Simulation summary

r2SCAN gives Zn3SnHg2S6 (zinc tin mercury sulfide) in P1 a bulk modulus of 59 GPa.

PET-OMat-S (machine-learned potential) predicts that Mg6MnO8 in Fm-3m has an isotropic shear modulus μ (Hill approximation) of 98.86 GPa, a Hill-averaged Young's modulus of 238.5 GPa, an elastic constant C11 of 244.3 GPa, an elastic constant C12 of 80.99 GPa, an elastic constant C44 of 112.3 GPa and an isotropic Poisson ratio (VRH) of 0.206.

SG4 predicts that Bi2GeIn4Te in I-42m has a volume per atom of 35 Å3/atom.

HSE06 gives Cd2Zn5Te7 (cadmium zinc telluride) in R3m (+0.5% (0001) biaxial strain) a calculated minimum direct energy gap of 1.782 eV.

PBEsol predicts that KLiZn3O4 (potassium lithium zinc oxide) in Cm (+1% (001) biaxial strain) has a directionally averaged hole effective mass (harmonic mean) of 1.040 m₀, a strain energy per atom of 0.848 meV atom⁻¹ and an average in-plane stress (tensile positive) of 1.205 GPa.

PBEsol gives ordered RbTe0.75Se0.25 in Pm (-3% (001) biaxial strain) a conduction-band effective mass of 0.77 m₀.

SCAN predicts that Cs2NiO6Te in P-3m1 (12 GPa) has a calculated band-gap energy of 1.9 eV.

r2SCAN predicts that trigonal selenium in P3221 (remark: doubtful: it relaxed to a cell whose proportions differ from the given one's by over 8%; without LO-TO splitting) has a top zone-centre optical mode of 246 1/cm. When it is measured, the highest zone-centre phonon is 237 cm⁻¹ (Raman-active A1 mode).

HSE06 predicts that LaErAg2Si2 (lanthanum erbium silver silicide) in P-3m1 has a calculated band-gap energy of 0.0 eV.

v2-sregTM gives CrPt5P (chromium platinum phosphide) in P4/mmm (uud spin arrangement) a D(E) averaged from about 0.4 eV below to about 0.4 eV above E_F of 0.698 states/eV per atom, a spin polarisation of the electronic states near the Fermi level of 23.87 % and a maximum atom-resolved spin moment of 3.058 μ_B.

PET-OMat-S (machine-learned potential) gives V2AlC (vanadium aluminum carbide) in R3m an isotropic shear modulus μ (Hill approximation) of 124.1 GPa, a Hill-averaged Young's modulus of 298.9 GPa, an energy relative to the P63/mmc phase of 14.44 meV atom⁻¹, an isotropic Poisson ratio (VRH) of 0.204, a polycrystalline P-wave velocity of 8.286 km s⁻¹ and a S-wave velocity of the polycrystalline material of 5.053 km s⁻¹. As measured, V2AlC (211 MAX phase, P63/mmc) has a Poisson's ratio of 0.2. As measured, V2AlC (P63/mmc) has a shear modulus of 116 GPa, a Young's modulus of 277 GPa (polycrystal, ultrasonic speeds of sound), a longitudinal speed of sound of 7.989 km/s (polycrystal, ultrasonic speeds of sound) and a transverse speed of sound of 4.913 km/s (polycrystal, ultrasonic speeds of sound).

OFR2 predicts that CLiNO in R3m has a conduction-band effective mass of 0.67 m₀.

HSE06 predicts that SiO2 (silica) in P21/c (-1% (001) biaxial strain) has a calculated band-gap energy of 7.5 eV. As measured, unstrained SiO2 (quartz, P3121) has a band gap of 9.0 eV (approximate).

r2SCAN+SOC gives Sc4AsTeSe3 in P-1 (P-1 order with 44% unlike pairs) (remark: doubtful: it includes the strain energy of another functional's geometry) a formation energy from the elements of -1.7 eV atom⁻¹.

r2SCAN predicts that MgMnSi (magnesium manganese silicide) in P4/nmm (remark: doubtful) has a min. optical phonon freq. at Γ (imag. as negative) of 183.0 1/cm.

PET-OMAD-S (machine-learned potential) predicts that ordered Mg0.4Hg0.6S in I-4m2 has a volume per atom of 24 Å3/atom.

PBEsol predicts that Cs3KRb2S6 (cesium potassium rubidium sulfide) in Imm2 has a formation energy from the elements of -1.0 eV atom⁻¹.

r2SCAN gives Ti3Pd13 intermetallic in P-6m2 a D(E) averaged from about 0.4 eV below to about 0.4 eV above E_F of 0.693 states/eV per atom.

PET-OMat-S (machine-learned potential) predicts that SrPd2ZnAl intermetallic in I-4m2 has an isotropic shear modulus μ (Hill approximation) of 17.70 GPa, a Hill-averaged Young's modulus of 48.88 GPa, an elastic constant C11 of 88.16 GPa, an elastic constant C12 of 48.51 GPa, an elastic constant C13 of 64.44 GPa and an elastic constant C33 of 90.12 GPa.

HLE17 predicts that Mo2O3 (molybdenum(III) oxide) in R-3c (uniaxially strained by +2% along [11-20]) has a calculated band-gap energy of 0.0 eV.

PBEsol gives CoPtAl2 intermetallic in P21 (uniaxially strained by +1.5% along [100]) a D(E) averaged from about 0.2 eV below to about 0.2 eV above E_F of 0.653 states/eV per atom, a spin polarisation of the electronic states near the Fermi level of -19.76 %, a maximum atom-resolved spin moment of 0.594 μ_B, a strain energy per atom of 1.804 meV atom⁻¹ and a uniaxial normal stress (compression negative) of 2.947 GPa.

PBEsol predicts that MgIn2Se4 (magnesium indium selenide) in P-42m has a bulk modulus of 33 GPa.

PBEsol predicts that Ge2O5Sc2 in P-3m1 (remark: doubtful) has a directionally averaged hole effective mass (harmonic mean) of 0.990 m₀.

GW (G0W0 from PBE) predicts that B1 rubidium fluoride (+2% axial strain along [001] at fixed cross-section) has a calculated minimum direct energy gap of 9.084 eV. As measured, unstrained RbF (cubic NaCl, Fm-3m) has a band gap of 10.0 eV.